Simulation summary

We ran GGA-PBEsol on GeSiC in P3m1 (-2% uniaxial strain along [0001]) and found that its V/N is 13.8 Å3/atom.

When Cs3FI2 in P-3m1 is calculated with HSE, the V/N is 46.7 Å3/atom.

We ran HSE on ordered BaGa₀.₅Al₀.₅ in R3m, No. 160 and found that its V/N is 40.9 Å3/atom.

As measured, unstrained Mg2PN3 (Cmc21) has a volume of 10.87 Å³/atom (diffraction). When wurtzite-derived Mg₂PN₃ (+2% equibiaxial strain in (100)) is calculated with PET-MAD-S 1.6 (machine-learned potential), the V/N is 11.1 Å3/atom.

In experiments on AuIn2 (Fm-3m), the volume is 22.91 Å³/atom (diffraction). We ran r²SCAN on blue gold (AuIn₂) and found that its V/N is 23.7 Å3/atom.

When As1 Cs2 Mg4 Na2 P3 in I4mm, No. 107 is calculated with DFT-LDA, the V/N is 25.9 Å3/atom.

Measurements on unstrained Au3In (Pmmn) find a volume of 17.98 Å³/atom (diffraction). We ran HSE on ε-Au₃In (+0.75% equibiaxial strain in (001)) and found that its V/N is 18.5 Å3/atom.

In the lab, ZnSnAs2 (I-42d) shows a volume of 25.04 Å³/atom (diffraction). We ran r²SCAN on chalcopyrite ZnSnAs2 in I-42d and found that its V/N is 25.3 Å3/atom.